Computed values

Compound	Symmetry	System	Theory	Remark	Result	lab value
Rb2Ni2C6O15	R-3c	-	r²SCAN+U	-	formation energy -1.56 eV per atom	-
Ba2InSb2F(112) surface	P4_2/mcm	-	r²SCAN+rVV10	-	surface energy 0.64 J/m²	-
MnNi2Pt3	P4/mmm	-	r²SCAN	-	formation energy -0.34 eV per atom	-
Sr2BN2Br	R-3m	-	HSE	-	calculated band gap 3.53 eV	-
Ag2CdGeS4	Pna21	P on S's site	the study of a defect (r²SCAN, along one configuration coordinate)	-	defect's Huang-Rhys factor 5.2; room-temperature width of the acceptor's emission band 0.23 eV	-
Li4NiHfO6	C2	-	r²SCAN	-	volume 8.8 Å³ per atom	-
MgCdAuI5	C2/m	ion: Mn2+	a hybrid's calculation of manganese's light (HSE06 ΔSCF on r²SCAN+U's structure, scaled to measurement)	-	energy of Mn²⁺'s emission 1.79 eV	-
SrZn12(110) surface	Ima2	-	r²SCAN	-	surface energy 0.93 J/m²	-
MgNiO2	P4/mmm	-	r²SCAN+U	-	volume 9.2 Å³ per atom	-
CsAl2SbTe2	P-4m2	-	derived from HSE06, and from the study of doping limits (r²SCAN+rVV10, against HSE06's band edges)	-	span between the two doping limits 1.65 eV	-
LaPd2Ga2(103) surface	I4/mmm	-	the study of adsorption in HSE06 (starting from r²SCAN's structures)	-	adsorption energy of H by HSE06 -0.61 eV; adsorption energy of CO by HSE06 -0.94 eV; adsorption energy of H less that of CO by HSE06 0.34 eV	-
KU2S2F4	I4/mmm	-	r²SCAN	-	density 6.94 g/cm³; energy above competing phases -24 meV/atom; cohesive energy 5.49 eV/atom; states at Fermi level 0.62 per eV per atom	-
HgS	Pnma	start: r²SCAN	GW (G₀W₀@r²SCAN)	-	calculated band gap 2.56 eV	HgS (trigonal): band gap = 2.0 eV (approximate value)
Ni2Pt7(0001) surface	P-31m	slab: large	RPBE	-	adsorption energy of H by RPBE -0.11 eV; adsorption energy of S by RPBE -0.85 eV; adsorption energy of H less that of S by RPBE 0.74 eV	-
TiO2(H)	-	-	r²SCAN	-	magnetic moment 0.00 μB per atom	-
CsSe4S5	P-1	-	HSE	-	calculated band gap 1.97 eV	-
GdSb17As6TeS35	P1	-	r²SCAN+rVV10	-	bulk modulus 22 GPa	-
Li7Nb9O18	Cm	-	r²SCAN	-	formation energy -2.48 eV per atom	-
ZrCoGa2Al3	Cmmm	slab: large	r²SCAN	+0.44 eV on another face	adsorption energy of H less that of N by r2SCAN 1.65 eV	-
GdLu6AlMo12O48	P1	-	r²SCAN	the magnetic order is undecided	magnetic moment 0.10 μB per atom	-
CsTiReN4	R-3m	-	r²SCAN+rVV10	-	magnetic moment 0.00 μB per atom	-
Zr3Tl2C2	R-3m	-	r²SCAN, with faces that a learned potential relaxed and DFT didn't	-	formation energy of a 5 nm particle, from slabs that a learned potential relaxed and DFT didn't -0.459 eV per atom	-
CsSi3BP4	C2/m	-	HSE	-	calculated band gap 2.05 eV	-
Ir2PtGe7	I4/mmm	compare: mixture	GGA-PBEsol	-	volume in PBEsol 16.82 Å³ per atom; formation energy in PBEsol -0.269 eV per atom	-